Computed values

m-hafnium(IV) oxide, (010)-oriented surface, film thickness 5.2 Å by PBE0@PBE → theoretical E_g^dir 4.194 eV [observed: bulk HfO2 (monoclinic, P21/c): smallest direct gap 5.61 eV (powder, 300 K, diffuse reflectance)]
lead cadmium telluride (PbCdTe2) (R-3m, no. 166), (11-20)-oriented surface, film thickness 9.0 Å by BLYP → theoretical E_g^dir 1.215 eV